rhombohedral MoO2 (space group R3m) | MACE-MPA-0+D3(BJ) (machine-learned potential) | volume per atom: 13 Å3/atom; vs experiment: MoO2 (P21/c): volume 10.96 Å³/atom (diffraction)
Ba2YAgO4 (space group P4/mmm), at 20 GPa | DFT (PBEsol) | volume per atom: 17 Å3/atom
tetragonal Sc5Mn4Pd (space group P4/mmm) | MACE-MPA-0 (machine-learned potential) | volume per atom: 18 Å3/atom
monoclinic Cu3AgCd2Si2Te8 (space group C2) | DFT (PBEsol) | volume per atom: 28 Å3/atom
rhombohedral IrPdGe2Si2 (space group R-3m) | DFT (PBEsol) | volume per atom: 16 Å3/atom
tetragonal CI4 (space group I-42m) | DFT-LDA (remark: doubtful: it relaxed to a cell whose proportions differ from the given one's by over 8%) | volume per atom: 32 Å3/atom
rhombohedral Li2TeI6 (space group R-3) | PET-MAD-S 1.6+D3(BJ) (machine-learned potential) | volume per atom: 34 Å3/atom
tetragonal Ba2Cu3Se2Te2 (space group I4/mmm) | PET-OMAD-S (machine-learned potential) | volume per atom: 26 Å3/atom
orthorhombic Sc4AsTe3 (space group Cmmm) | DFT (PBEsol) | volume per atom: 23 Å3/atom
Au2PbSb (space group P4/mmm) | optB88-vdW | volume per atom: 25 Å3/atom
H4Hg2As2BrCl (space group Pmm2) | r²SCAN+D3(BJ) | volume per atom: 21 Å3/atom
monoclinic Bi3Te2S2 (space group C2/m) | DFT (r2SCAN) | volume per atom: 34 Å3/atom
Pd2SbTe3 (space group P-3m1) | hybrid DFT (HSE06) | volume per atom: 24 Å3/atom
orthorhombic LiAgScAlSe4 (space group Ama2) | DFT (r2SCAN) | volume per atom: 26 Å3/atom
ZrW2MoSe3S5 (space group Pm), +1% uniaxial strain along [100] | GFN1-xTB (tight binding) (remark: doubtful: it relaxed to a cell whose proportions differ from the given one's by over 8%) | volume per atom: 19 Å3/atom
Ag6GeSO8 (space group I41/amd) | MACE-MPA-0 (machine-learned potential) | volume per atom: 15 Å3/atom; vs experiment: volume 14.42 Å³/atom (diffraction)
orthorhombic Sr4AuZn3 (space group Pmm2), -3% biaxial strain in the (001) plane | DFT (r2SCAN) | volume per atom: 30 Å3/atom
orthorhombic ordered In0.25Al0.75P0.25As0.75 (space group Pmm2), -0.8% uniaxial strain along [001] | GFN1-xTB (tight binding) | volume per atom: 23 Å3/atom
Mg2Zn6S5Se3 (space group P3m1) | DFT (PBEsol) | volume per atom: 21 Å3/atom
tetragonal Ti5W4Al (space group P4/mmm) | DFT (r2SCAN) | volume per atom: 16 Å3/atom
Pd3Ni3GeSi5 (space group P4mm), -3.6% uniaxial strain along [110] | hybrid DFT (HSE06) | volume per atom: 13 Å3/atom
tetragonal TaTiNbMo5 (space group I4mm) | hybrid DFT (HSE06) | volume per atom: 16 Å3/atom
tetragonal PbGe7 (space group P-4m2) | PET-OMat-S (machine-learned potential) | volume per atom: 26 Å3/atom
Nd2MnIr4As3 (space group P-4m2) | SevenNet-l3i5 (machine-learned potential) (remark: doubtful: it relaxed to a cell whose proportions differ from the given one's by over 8%) | volume per atom: 19 Å3/atom
Nb4W2Mo3 (space group P-3m1) | SOGGA | volume per atom: 16 Å3/atom
cubic Co7Al (space group Fm-3m), +0.75% biaxial strain in the (001) plane | DFT (PBEsol) | volume per atom: 11 Å3/atom
tetragonal MgCu2Ga (space group I-4m2) | DFT-LDA | volume per atom: 14 Å3/atom
rhombohedral In6GaAs6Sb (space group R3m), +1.2% biaxial strain in the (0001) plane | BEEF-vdW | volume per atom: 31 Å3/atom
tetragonal FeIr6Cu (space group P4/mmm) | PET-OMat-S (machine-learned potential) | volume per atom: 14 Å3/atom
rhombohedral MgLu2SiO6 (space group R-3) | DFT (PBEsol) | volume per atom: 10 Å3/atom
Ti3MoSi4 (space group Pmmm), +3% biaxial strain in the (001) plane | PET-MAD-S 1.6 (machine-learned potential) | volume per atom: 15 Å3/atom
orthorhombic Au4InSb3 (space group Cmmm), -1.5% biaxial strain in the (010) plane | DFT (PBEsol) | volume per atom: 22 Å3/atom